Crystal, Space group, System, Functional, Remark, Result, lab value
VO, P-62m, on the lattice of TiO, PBEsol, -, magnetic moment 0.48 μB per atom, -
Ni-Ag-Pb compound Ni₂AgPb, Fm3̄m, -, RPA@r2SCAN, doubtful: it includes the strain energy of another functional's geometry, formation energy 0.17 eV per atom, -
Ta-Nb-Ti-Mo compound TaNbTi₄Mo₂, P4̄m2, -, PET-OMat-S (machine-learned potential), -, volume 16.9 Å³ per atom, -
P, R3̄m, -, PBE0, -, calculated smallest direct gap 4.700 eV, "P (orthorhombic layered black phosphorus, Cmce): band gap = 0.3 eV (electrical measurements)"